Simulation summary

## InScN$_{2}$ (R3m, #160), +2.25% [11-20] uniaxial strain, lateral dimensions fixed
GGA-PBEsol results
theoretical minimum direct band gap: 1.216 eV

## CuAu-ordered AlGaAs$_{2}$ (P-4m2, #115), [001] axis strained uniaxially by -0.8%
GGA-PBEsol results
hole effective mass (harmonic mean over directions): 0.158 m_0
Voigt–Reuss–Hill shear modulus: 41.27 GPa
E$_{Hill}$: 103.8 GPa
C11: 134.1 GPa
C12: 28.03 GPa

## HgMgS$_{2}$ (P-4m2, #115), [001] axis strained uniaxially by -2%
GGA-PBEsol results
average Poisson strain: 0.802 %

## delafossite silver indium oxide, (0001) plane strained biaxially by +1.5%
r²SCAN results
theoretical energy gap: 0.7 eV
measured: unstrained AgInO2 (3-layer polytype, R-3m): band gap 2.05 eV (powder, diffuse reflectance)

## bcc tantalum metal
PW91 results
theoretical energy gap: 0.0 eV
measured: band gap 0 eV (a metal, no gap)

## TaAl2 (I4/mmm)
LDA results
theoretical energy gap: 0.0 eV

## AlCuRh$_{2}$ (Pmm2, #25)
MACE-MPA-0 (machine-learned potential) results
formation enthalpy: -0.4 eV atom⁻¹

## niobium(IV) carbide (NbC) (P6$_{3}$/mmc, #194)
GGA-PBEsol results
density of states N(E) averaged over approximately E$_{F}$ ± 0.2 eV: 0.480 states/eV per atom
Voigt–Reuss–Hill shear modulus: 147.9 GPa
E$_{Hill}$: 383.8 GPa
C11: 564.4 GPa
C12: 176.6 GPa
C13: 198.8 GPa
measured: NbC (Fm-3m): Young's modulus 429 GPa (polycrystal, 300 K, nanoindentation); NbC (cubic, Fm-3m): shear modulus 200 GPa (293 K)

## YAuSn (P63mc)
PET-OMAD-S (machine-learned potential) results
volume: 23 A^3/atom
measured: volume 22.87 Å³/atom (diffraction)

## AlTaWTi (F-43m, #216)
GGA-PBEsol results
volume: 16 A^3/atom

## Ga$_{3}$P$_{2}$As (P3m1, #156)
HSE results
theoretical energy gap: 2.1 eV

## YRbS$_{2}$ (R-3m, #166)
GGA-PBEsol results
Voigt–Reuss–Hill shear modulus: 28.79 GPa
E$_{Hill}$: 71.60 GPa
C11: 90.15 GPa
C12: 24.85 GPa
C13: 26.37 GPa

## rhombohedral yttrium oxide fluoride
GGA-PBEsol results
theoretical energy gap: 5.0 eV
measured: band gap 7.2 eV (powder)

## GeSi$_{3}$ (P-4m2, #115), +1.5% shear deformation between [110] and [001]
GW (G0W0@PBE) results
theoretical energy gap: 0.8 eV

## greenockite (cadmium(II) sulfide), at 4 GPa
PET-OMat-S (machine-learned potential) results
average κ$_{L}$ at 300 K: 9.993 W/mK
lattice contribution to the thermal conductivity normal to the c axis at 300 K: 9.406 W/mK
κ$_{L}$ along the c axis at 300 K: 11.17 W/mK
isotopically pure lattice thermal conductivity κ$_{pure}$ at 300 K, averaged over x, y and z: 10.44 W/mK
measured: CdS (P63mc) at ambient pressure: thermal conductivity 20 W/(m K) (300 K, approximate); CdS (greenockite, P63mc) at ambient pressure: thermal conductivity 14 W/(m K) (in the basal plane); CdS (wurtzite, P63mc) at ambient pressure: thermal conductivity 0.2 W/(cm K), or 20 W/(m K) (along c)

## boron thiophosphate (BPS$_{4}$) (I-4, #82)
GGA-PBEsol results
C13: 35.90 GPa
C33: 67.56 GPa
C44: 45.53 GPa
Hill-averaged Poisson ratio: 0.208
speed of sound (longitudinal, polycrystalline): 5.490 km s⁻¹
S-wave velocity of the polycrystalline material: 3.332 km s⁻¹

## SnSi3 (Fmm2)
optB88-vdW results
formation enthalpy: 0.2 eV atom⁻¹

## chalcopyrite lithium indium ditelluride
GGA-PBEsol results
bulk modulus B: 26 GPa

## WVCO (R3m, #160)
r²SCAN results
bulk resistivity × MFP, basal plane: 6.503 10⁻¹⁶ Ω m²

## Zn$_{2}$CaN$_{2}$ (P-3m1, #164)
revTPSS results
theoretical minimum direct band gap: 0.645 eV
measured: band gap 1.98 eV (trigonal, isostructural to CaMg2N2, ceramic, 10 K, photoluminescence)

## ZnKAs (P6$_{3}$/mmc, #194)
GGA-PBEsol results
lowest zone-centre optic mode frequency (negative when imaginary): 45.50 1/cm
average κ$_{L}$ at 300 K: 3.197 W/mK
lattice contribution to the thermal conductivity normal to the c axis at 300 K: 4.228 W/mK
κ$_{L}$ along the c axis at 300 K: 1.134 W/mK
isotopically pure lattice thermal conductivity κ$_{pure}$ at 300 K, averaged over x, y and z: 3.238 W/mK

## famatinite-type AlGa$_{3}$As$_{4}$
GGA-PBEsol results
hole effective mass (harmonic mean over directions): 0.114 m_0

## CuAu-ordered AlGaN$_{2}$, +1% biaxial strain parallel to (001), zero out-of-plane strain
GW (G0W0@PBE) results
theoretical minimum direct band gap: 4.133 eV

## HfTaCN (P4/mmm, #123)
r²SCAN results
formation enthalpy: -1.3 eV atom⁻¹